Benchmark for o-P2O5

Density: calculated: GGA-PBE 2.45 g/cm³; r2SCAN+rVV10 2.74 g/cm³; HSE06 hybrid DFT 2.56 g/cm³; r2SCAN meta-GGA 2.66 g/cm³; GGA-PBEsol 2.588 g/cm³ | experiment: 2.7 g/cm³ (orthorhombic); 2.72 g/cm³ (O-form, orthorhombic)
Volume: calculated: MACE-MPA-0+D3(BJ) (machine-learned potential) 12.7 Å³/atom; GGA-PBE 13.73 Å³/atom; GGA-PBEsol 12.88 Å³/atom; r2SCAN+rVV10 12.27 Å³/atom; r2SCAN meta-GGA 12.65 Å³/atom; PBE+D3 12.48 Å³/atom; HSE06 hybrid DFT 13.14 Å³/atom; SevenNet-l3i5+D3(BJ) (machine-learned potential) 12.58 Å³/atom; MACE-MPA-0 (machine-learned potential) 13.76 Å³/atom | experiment: 12.45 Å³/atom (diffraction)
Formation energy: calculated: the RPA on formation and cohesion (on r2SCAN's orbitals) -2.08 eV/atom; SevenNet-l3i5+D3(BJ) (machine-learned potential) -1.976 eV/atom; GGA-PBE -1.93 eV/atom; MACE-MPA-0+D3(BJ) (machine-learned potential) -2.161 eV/atom; MACE-MPA-0 (machine-learned potential) -2.137 eV/atom; GGA-PBEsol -2.045 eV/atom; PBE+D3 -1.806 eV/atom; r2SCAN+rVV10 -2.149 eV/atom; HSE06 hybrid DFT -2.045 eV/atom; r2SCAN meta-GGA -2.112 eV/atom | experiment: -3096 kJ/mol for P4O10, or -2.292 eV/atom (formation enthalpy, orthorhombic, 298 K)